1. ordered Mg0.75Zn0.25O in P4/nmm, -2.25% biaxial strain in the (001) plane: HSE06+BSE n(589 nm) with excitonic effects 1.893
2. Mg3SSe2 in Immm, at 10 GPa: HSE06+BSE n(589 nm) with excitonic effects 2.637
3. boron nitride (BN) in F-43m, +3.6% uniaxial strain along [001]: HSE06+BSE n(589 nm) with excitonic effects 2.260; vs measured: unstrained BN (cubic (zincblende), F-43m): refractive index = 2.117 (at 589 nm, 300 K)
4. magnesium selenide (MgSe) in R3m: HSE06+BSE n(589 nm) with excitonic effects 2.404; vs measured: MgSe (phase not stated): refractive index = 2.44 (at 589 nm)
5. monocalcium gallate (CaGa2O4) in Fd-3m: HSE06+BSE n(589 nm) with excitonic effects 1.950; vs measured: CaGa2O4 (phase not stated): refractive index = 1.778 (at 589 nm, greatest principal value)
6. Hf3ZrO8 in Pm: HSE06+BSE n(589 nm) with excitonic effects 2.379
7. thallium monofluoride (TlF) in P4/nmm: HSE06+BSE n(589 nm) with excitonic effects 2.593; vs measured: TlF (Pbcm): refractive index = 2.055 (at 589 nm)
8. RbKLi2Se2 in P4mm: HSE06+BSE n(589 nm) with excitonic effects 2.322
9. KTaO3 in Pm-3m, +1.2% shear strain between [001] and [110]: HSE06+BSE n(589 nm) with excitonic effects 2.348; vs measured: unstrained KTaO3 (cubic perovskite, Pm-3m): refractive index = 2.24 (at 633 nm, 298 K)
10. SrBrI in P4/nmm: G0W0+BSE n(589 nm) with excitonic effects 2.054
11. 3C-SiC in F-43m: HSE06+BSE n(589 nm) with excitonic effects 2.747; vs measured: refractive index = 2.65 (cubic, at 589 nm)
12. Rb2Cd2F4BrCl in I4mm, at 2 GPa: HSE06+BSE n(589 nm) with excitonic effects 1.788
13. yttrium monoaluminate (YAlO3) in Imma: HSE06+BSE n(589 nm) with excitonic effects 2.084; vs measured: YAlO3 (Pnma): refractive index = 1.96
14. Ba2BiSbO6 in R-3, on the lattice of Sr2BiSbO6: HSE06+BSE n(589 nm) with excitonic effects 2.373
15. monoclinic hafnium(IV) oxide in P2_1/c, +3.38% shear strain between [001] and [010]: G0W0+BSE n(589 nm) with excitonic effects 2.203; vs measured: HfO2 (monoclinic, P21/c): refractive index = 2.01 (film, at 550 nm, spectroscopic ellipsometry)
16. fluorite cadmium difluoride in Fm-3m: HSE06+BSE n(589 nm) with excitonic effects 1.701; vs measured: refractive index = 1.56 (at 589 nm, 298 K)